| crystal | symmetry | case | method | remark | calculated smallest direct gap [eV] | lab value |
|---|---|---|---|---|---|---|
| ordered K2LiAs0.5P0.5 | Amm2 | -1.5% biaxial strain parallel to (001) | GGA-PBE | - | 1.049 | - |
| zinc-blende ZnSe | F-43m | -3% biaxial strain in the (001) plane | GGA-PBE | - | 1.254 | unstrained ZnSe (sphalerite, F-43m): band gap = 2.58 eV (at Γ) |
| Li3SrInTe4 | P-43m | - | GW (G0W0 from PBE) | - | 2.059 | - |
| Sb4SeTe5 | P1 | +2% biaxial strain in the (100) plane | HSE06@PBE | - | 0.439 | - |
| ordered In0.5Al0.5P0.5Sb0.5 | Pmm2 | -1% biaxial strain parallel to (001) | GGA-PBE | - | 0.209 | - |
| Ga4Al3N7 | R3m | - | mBJ | - | 3.431 | - |
| RbLuSe2 | R-3m | [11-20], [1-100] shear strain component = +6.75% | mBJ | - | 3.761 | - |
| BiSbSTe2 | - | sheet | HSE | - | 1.464 | - |
| ordered Sn0.5Si0.5O2 | C2 | +3% biaxial strain parallel to (100), zero out-of-plane strain | HSE06@PBE | - | 4.550 | - |
| smithsonite (zinc carbonate) | R-3c | at 20 GPa | HSE06@PBE | - | 7.041 | - |
| Na2CaOF2 | P4/mmm | -0.5% uniaxial strain along [001] | GGA-PBEsol | - | 2.196 | - |
| Ca3AsPO8 | R3m | - | HSE06@PBE | - | 6.427 | - |
| ordered MgZr0.5Ti0.5S3 | R3 | -1% [11-20] uniaxial strain | HSEsol | - | 2.271 | - |
| cubic strontium zirconate | Pm-3m | - | GW (G0W0 from LDA) | - | 5.480 | - |
| BAlN2 | P-4m2 | -0.5% biaxial strain parallel to (001) | HSE06@PBE | - | 4.484 | - |
| CdMg2ZnTe4 | Cm | - | HSE06@PBE | - | 2.178 | - |
| wurtzite cadmium telluride | P63mc | - | HSE06@PBE | - | 1.274 | CdTe (wurtzite, P63mc): band gap = 1.53 eV (nanostructure, micro-photoluminescence) |
| ordered InGa0.5Al0.5O3 | Cm | - | GGA-PBE | - | 1.379 | - |
| ordered CdSe0.75Te0.25 | P3m1 | -3% [0001] uniaxial strain | HSE | - | 1.104 | - |
| lanthanum copper oxyselenide | P4/nmm | -1.6% biaxial strain parallel to (001) | GGA-PBEsol | - | 1.479 | unstrained LaCuOSe (P4/nmm): band gap = 2.8 eV (powder, diffuse reflectance absorption edge) |
| NaTlO | P63mc | - | GW (G0W0 from PBE) | - | 2.138 | - |
| silica | I-42d | - | LDA | - | 5.763 | SiO2 (P42/mnm): optical gap = 8.75 eV (single crystal, 290 K, optical absorption threshold) |
| ZnGeN2 | P3m1 | +1.6% biaxial strain in the (10-10) plane | LAK | doubtful: the gap is so narrow that the bands may be crossed or inverted | 0.101 | unstrained ZnGeN2 (Pna21): band gap = 3.2 eV (powder, diffuse reflectance at room temperature) |
| PbSrHf2O6 | P4/mmm | - | HSE06@PBE | - | 4.735 | - |
| gallium phosphide | R-3m | +1% biaxial strain parallel to (11-20) | AM05 | - | 1.190 | unstrained GaP (F-43m): smallest direct gap = 2.8 eV |
| NaZnCO3F | P-6m2 | at 2 GPa | GW (G0W0 from PBE) | - | 4.705 | - |
| trigonal kalsilite (KAlSiO4) | - | -3% biaxial strain parallel to (0001), zero out-of-plane strain | HSE06@PBE | - | 6.554 | - |
| alpha-germanium nitride | - | +1% biaxial strain parallel to (0001) | LDA | - | 2.197 | - |
| marcasite FeS2 | Pnnm | +1.6% uniaxial strain along [001], other dimensions held | PBE0 | - | 3.355 | - |
| MgPbZrHfO6 | I-4 | - | HSE06@PBE | - | 4.597 | - |
| Mg2HfGeO6 | R3 | +2.25% biaxial strain parallel to (0001), zero out-of-plane strain | HSE06@PBE | - | 4.962 | - |
| yttrium oxide | R-3c | - | GLLB-SC | - | 8.342 | Y2O3 (Ia-3): band gap = 5.5 eV |